Computed values

| crystal | symmetry | case | method | remark | E_f [eV/atom] | measured |
|---|---|---|---|---|---|---|
| MnSb₂F₁₂ | P-1 | - | LDA | doubtful: it includes the strain energy of another functional's geometry | -2.44 | - |
| KScTi2O6 | Amm2 | - | LDA | doubtful: it includes the strain energy of another functional's geometry | -3.25 | - |
| 2H-tantalum disulfide | P6₃/mmc | - | r²SCAN+rVV10 | doubtful: it includes the strain energy of another functional's geometry | -1.25 | formation enthalpy = -354 kJ/mol (powder, Kubaschewski's thermochemical tables) |
| Al₂Mo | I4₁/amd | - | PBEsol | doubtful: it includes the strain energy of another functional's geometry | -0.13 | - |
| titanium monoantimonide (TiSb) | Fm-3m | - | r2SCAN | - | -0.38 | TiSb (P63/mmc): formation enthalpy = -0.6561 eV/atom (powder, 298 K, high-temperature direct synthesis calorimetry) |
| Sn₄SSeTe₂ | Pm | - | PET-OMat-S (machine-learned potential) | doubtful: it includes the strain energy of another functional's geometry | -0.34 | - |
| In₄Se₃S | P3m1 | - | LDA | doubtful: it includes the strain energy of another functional's geometry | -0.50 | - |
| HfTiVN3 | P-3m1 | P-3m1 order with 0% unlike pairs | PBE | doubtful: it includes the strain energy of another functional's geometry | -1.56 | - |
| RuTiO₄ | P2₁/c | - | LDA | doubtful: it includes the strain energy of another functional's geometry | -2.38 | - |
| InSbSe₂Te | R3m | - | PBEsol+D3 | - | -0.33 | - |
| HfSiC₂ | P6₃mc | - | LAK | doubtful: it includes the strain energy of another functional's geometry | -0.11 | - |
| Al₂MgCGe | P3m1 | - | PBE | - | 0.15 | - |
| SnGe | I-4m2 | - | PBEsol | - | 0.10 | - |
| InSc₄Y₃N₈ | Pmmm | - | LDA | doubtful: it includes the strain energy of another functional's geometry | -1.86 | - |
| NbTiCN | R3m | - | SCAN | - | -1.25 | - |
| elpasolite cesium sodium lanthanum chloride | Fm-3m | - | RPBE | - | -2.41 | formation enthalpy = -2391 kJ/mol (ideal cryolite (elpasolite), cubic, single crystal, 298 K, solution calorimetry with thermochemical cycle) |
| MnGeS₂ | Pmmm | - | PET-OMat-S (machine-learned potential) | - | -0.34 | - |
| Rh₃Mn₆Lu₂C₆ | P6/mmm | - | PBE | - | -0.01 | - |
| TiZr₂HfN₄ | Cm | - | LDA | doubtful: it includes the strain energy of another functional's geometry | -2.05 | - |
| CdMgTe₂ | Cm | - | PBE | - | -0.67 | - |
| ZnCdEuP₂ | P3m1 | - | r2SCAN | doubtful: it includes the strain energy of another functional's geometry | -0.76 | - |
| Ag₃Ni | Pmm2 | - | PBEsol | - | 0.19 | - |
| PbZrO3 | Amm2 | - | r2SCAN | doubtful: it includes the strain energy of another functional's geometry | -2.72 | - |
| NiMn₆Nb₄Ta₂ | R-3m | - | PBE | - | -0.12 | - |
| AuAgO8I2 | R3m | - | PBE+D3(BJ) | doubtful | 0.05 | - |
| ZrTaMn | Imma | - | PBE | - | -0.14 | - |
| PbGeSeTe | P4/mmm | - | r2SCAN | - | -0.19 | - |
| Al₂InYO₆ | Cm | - | r2SCAN | doubtful: it includes the strain energy of another functional's geometry | -3.07 | - |
| B2 TiNi | Pm-3m | - | PBE | - | -0.35 | formation enthalpy = -15.9 kcal/mol (CsCl type, 298 K) |
| SnTiPb₂O₆ | R3m | - | PBEsol | - | -1.98 | - |
| K₂O₆IBr | Cm | - | LAK | doubtful: it includes the strain energy of another functional's geometry | -0.98 | - |
| VNbCN | P3m1 | - | PET-OMat-S (machine-learned potential) | - | -0.71 | - |